According to r2SCAN+rVV10, the LiSn3Te4(010) surface (Cmmm, no. 65) has a specific surface energy of 0.33 J/m2. At the r2SCAN+rVV10 level, the Ba2MgAl7(111) surface (P-4m2, no. 115) shows an E_vac − E_F of 3.50 eV. According to r2SCAN+rVV10, ZrRuH3 (Cmcm) has a γ (most stable face and termination) of 1.04 J/m2. According to DFT-r2SCAN, RbCd4As3 (R-3m) has a modulus of rigidity (G) of 21 GPa and an E of 53 GPa. At the r2SCAN+rVV10 level, NaCl-type gadolinium monoantimonide shows a modulus of rigidity (G) of 39 GPa and an E of 98 GPa. According to DFT-r2SCAN, the Ta6W3Ru(10-2) surface (P21/m, no. 11) (remark: on (10−2), next to Ta) has a r²SCAN barrier height ΔE‡ for dissociating adsorbed H2O of 0.33 eV and a r2SCAN transition-state energy for H2O dissociation of -0.54 eV. At the DFT-r2SCAN level, Sc2MgIr3 (Cmmm, no. 65) shows an average volume per atom of 15.9 Å³/atom. At the r2SCAN+rVV10 level, the GeAsTe2(111) surface (P4/mmm, no. 123) shows a specific surface energy of 0.24 J/m2. At the r2SCAN0 level, Sn8Ge7MoF48 (Fmmm, no. 69) (remark: the magnetic order is undecided) shows a maximum magnetic moment on an individual atom of 1.07 μB and a magnetization of 0.02 T. According to r2SCAN+rVV10, Cu2HgSe3 (R3m) has an average volume per atom of 22.7 Å³/atom. According to r2SCAN+rVV10, Ba4Bi2O (I4mm, no. 107) has an enthalpy of formation of -1.73 eV per atom. According to DFT-r2SCAN, Sm2MgPdO6 (P21/c, no. 14) has an average volume per atom of 11.8 Å³/atom. At the the study of a defect (r2SCAN+rVV10, against HSE06's band edges) level, an Al interstitial in HoSeBr (Pmmn, no. 59) shows a defect formation energy (DFE) with E_F at the center of the band gap, under defect-favoring growth conditions of 1.60 eV and an interstitial E_f at E_F = E_g/2 (elemental chemical potential) of 1.60 eV. According to DFT-r2SCAN, the ZnTiNb2O8(010) surface (C2/c, no. 15) has a specific surface energy of 0.79 J/m2. According to PBE0, Ba8Sr23IrO32 (Pmmm, no. 47) has a calculated E_gap of 2.52 eV. At the DFT-HSE06 level, Ba3Sn2 (P43212) shows a calculated E_gap of 0.77 eV. According to DFT-r2SCAN, Zr2Ni6Cu (C2/m, no. 12) has an average volume per atom of 12.8 Å³/atom. According to DFT-r2SCAN, the Nb2S3(10-1) surface (P21/m, no. 11) has a meta-GGA (r2SCAN) adsorption energy for *O of 0.15 eV, a r²SCAN adsorption energy of OH of -0.16 eV and a difference in adsorption energy (O minus OH) at the r2SCAN level of 0.31 eV. At the DFT-r2SCAN level, the Y3Cu2Ga9(031) surface (Immm, no. 71) shows a specific surface energy of 1.12 J/m2. According to DFT-r2SCAN, Li2SrRh (Pmmn, no. 59) has an average volume per atom of 20.7 Å³/atom. According to HSEsol, InAl4Sb5 (Imm2) has a calculated min. direct gap of 1.60 eV, a ρ of 4.65 g/cm³ and a signed distance to the hull of all other phases (positive above) of 3 meV atom⁻¹. At the DFT-r2SCAN level, the (001) facet of LaYO2(O2) (Cm, no. 8) shows a specific surface energy of 0.95 J/m2. According to r2SCAN+rVV10, CuMg2GaS4 (Pmn21, no. 31) has an average volume per atom of 20.4 Å³/atom. At the DFT-r2SCAN level, löllingite (iron diarsenide) shows a ρ of 7.59 g/cm³, a signed distance to the hull of all other phases (positive above) of -43 meV atom⁻¹ and a cohesive energy per atom of 3.60 eV per atom. Experiment gives it a density of 7.4 g/cm³ (loellingite). At the DFT-r2SCAN level, InGaAl2O6 (C2/c) shows an average volume per atom of 11.6 Å³/atom. At the r2SCAN+rVV10 level, CuGaSeS (I212121) shows a ρ of 5.09 g/cm³, a signed distance to the hull of all other phases (positive above) of 8 meV atom⁻¹ and a cohesive energy per atom of 3.85 eV per atom. According to DFT-r2SCAN, marcasite-type nickel diselenide (Pnnm, no. 58) has a net spin moment of 0.00 μ_B/atom. At the DFT-r2SCAN level, HfTi5C5 (C2/m) shows a ρ of 6.24 g/cm³, a signed distance to the hull of all other phases (positive above) of 75 meV atom⁻¹, a cohesive energy per atom of 7.09 eV per atom and a total DOS at the Fermi energy of 0.34 per eV per atom. At the r2SCAN+rVV10 level, In24RuSi11S36 (P1, no. 1) shows a net spin moment of 0.00 μ_B/atom. According to DFT-r2SCAN, Sr4RhSn11O16 (P1, no. 1) (remark: the magnetic order is undecided) has a net spin moment of 0.03 μ_B/atom. At the DFT-HSE06 level, Dy6MoO12 (R-3, no. 148) shows a ρ of 8.24 g/cm³ and a signed distance to the hull of all other phases (positive above) of 6 meV atom⁻¹. According to DFT-r2SCAN, sodium metagallate (Pna21, no. 33) has an average volume per atom of 13.1 Å³/atom. Measurements on it find a volume of 13.12 Å³/atom (diffraction).